Simulation summary

LDA run on ZnCuS2 (space group P-4m2) finished: mean atomic volume = 17 A^3/atom
LDA run on MgGeO2 (space group P4mm), lattice fixed to that of MgSnO2 finished: calculated Eg (direct) = 2.281 eV
PBE+D3(BJ) run on ordered MoS0.25Se1.25Te0.5 (space group P3m1), P3m1 atomic arrangement with 4% mixed pairs finished: ρ_calc = 7.233 g/cc, average distance from each atom to its closest neighbor = 2.542 angstrom, lattice parameter along the a axis = 3.313 angstrom, unit-cell parameter c = 25.74 angstrom
PBEsol run on ordered CdS0.8Te0.2 (space group R3m), ε_[0001] = -1.5%, uniaxial finished: ⟨ε⊥⟩ = 0.470 %
HSE06@PBE run on SnNCl (space group P3m1), ε_[1-100] = -3%, uniaxial finished: calculated band gap = 2.0 eV
revPBE run on Sn7Si5 (space group P3m1), (0001)-plane biaxial strain: -3%, cell clamped out of plane finished: average DOS within approximately ±0.4 eV of the Fermi level = 0.145 states/eV per atom
r2SCAN run on MnLi2N2 (space group P-3m1), ε_[1-100] = -0.75%, uniaxial finished: lattice parameter along the a axis = 2.984 angstrom, unit-cell parameter c = 5.318 angstrom, ρ_calc = 3.904 g/cc, average distance from each atom to its closest neighbor = 1.936 angstrom, shortest Li–neighbor distance in the first coordination shell = 1.913 angstrom, largest Li–ligand distance in the first coordination shell = 1.918 angstrom
PBE run on AuCl (gold monochloride) (space group I41/amd) finished: lowest zone-center optical phonon frequency (negative if imaginary) = 18.56 cm⁻¹
PET-OMat-S (machine-learned potential) run on rutile niobium(IV) oxide finished: Hill shear modulus = 94.20 GPa, E_VRH = 248.8 GPa, elastic stiffness constant C11 = 316.3 GPa, elastic stiffness constant C12 = 232.9 GPa, elastic stiffness constant C13 = 163.8 GPa, elastic stiffness constant C33 = 332.7 GPa [expt.: NbO2 (tetragonal, I41/a): shear modulus = 97.19 GPa (296 K, Hill average from single-crystal constants, ultrasonic pulse)]
rVV10 run on SnHfO4 (space group P-3m1) finished: calculated Eg (direct) = 2.183 eV
revTPSS run on Co (cobalt metal) (space group Fm-3m) finished: average DOS within approximately ±0.2 eV of the Fermi level = 1.070 states/eV per atom, average Fermi velocity = 4.035 10⁵ m/s, spin polarization near the Fermi level = -72.64 %, highest spin moment of any atom = 1.688 μ_B [expt.: Co (cubic close-packed (fcc), nanocrystalline, Fm-3m): ordered moment = 1.8 μB (film, 21.6 nm, for Co, 300 K, SQUID magnetometry)]
optB88-vdW run on Ta4PI (space group P4mm) finished: mean atomic volume = 20 A^3/atom
PET-OMAD-S (machine-learned potential) run on ordered Mg0.8Zn0.2O (space group I4/m) finished: mean atomic volume = 9 A^3/atom
MACE-MPA-0 (machine-learned potential) run on Cd4SSeTe2 (space group P3m1) finished: bulk modulus B = 37 GPa
PBE run on Tl2As2SnS6 (space group P-3), (0001)-plane biaxial strain: +1.2% finished: electron effective mass m* = 0.53 m0
PBE+D4 run on B4N3P (space group Imm2) finished: lowest zone-center optical phonon frequency (negative if imaginary) = -199.5 cm⁻¹
PBE run on ordered Ti0.5Zr0.5C (space group P4/mmm), lattice fixed to that of TiTaC2 finished: average distance from each atom to its closest neighbor = 2.200 angstrom, average Zr-site bond length (6 nearest neighbors) = 2.205 angstrom
PBE run on PtPd3Ge4 (space group Pm) finished: average DOS within approximately ±0.2 eV of the Fermi level = 0.315 states/eV per atom
MACE-MPA-0 (machine-learned potential) run on L12 PtFe3 finished: lowest zone-center optical phonon frequency (negative if imaginary) = 126.5 cm⁻¹
r2SCAN run on LaFe2SbO6 (space group R32) (remark: not the ground state; doubtful: it includes the strain energy of another functional's geometry) finished: ΔHf = -2.0 eV per atom
PBEsol run on cubic rubidium fluosilicate, +1% [001] uniaxial strain, lateral dimensions fixed (remark: doubtful) finished: directionally averaged hole effective mass (harmonic mean) = 8.131 m0
LDA run on L11 CuNi finished: ΔHf = 0.0 eV per atom
PBEsol run on TiSiO4 (space group P321) finished: directionally averaged hole effective mass (harmonic mean) = 1.577 m0
MACE-MPA-0 (machine-learned potential) run on RhLaGe3 (space group I4mm), (110)-plane biaxial strain: +3% finished: mean atomic volume = 21 A^3/atom
PBE run on PdPtTi2Si4 (space group Pm), (100)-plane biaxial strain: -3.6% finished: largest Ti–ligand distance in the first coordination shell = 3.127 angstrom, out-of-plane strain normal to (100) = 7.128 %
PBE+D3 run on H2ZnO2, 2D sheet, +0.5% in-plane biaxial strain finished: energy relative to the unstrained structure = 0.224 meV atom⁻¹, mean in-plane 2D stress (positive = tensile) = 0.412 N/m
PBEsol run on PdTa2S6, 2D sheet finished: lattice parameter along the a axis = 3.234 angstrom, lattice constant b = 18.01 angstrom, average distance from each atom to its closest neighbor = 2.391 angstrom, thickness between the outermost atoms = 3.650 angstrom
MACE-MPA-0 (machine-learned potential) run on GaSc3O6 (space group R3), +3.6% [1-100] uniaxial strain, lateral dimensions fixed finished: energy relative to the unstrained structure = 12.76 meV atom⁻¹, uniaxial tensile stress (negative in compression) = 9.583 GPa
PBEsol run on HFeO2 (space group C2/c) finished: ΔHf = -1.2 eV per atom [expt.: Fe2O3(H2O) (phase not stated): formation enthalpy = -267.2 kcal/mol (298 K)]
PBE+SOC run on AlGa2As3 (space group Cm) finished: calculated band gap = 0.7 eV
HSEsol run on SnHfS2Se2, 2D sheet, +1% uniaxial strain along the shortest lattice vector finished: calculated band gap = 0.3 eV
PBEsol run on PbCsBrCl2 perovskite (space group P4/mmm) (remark: doubtful: it includes the strain energy of another functional's geometry) finished: ΔHf = -1.5 eV per atom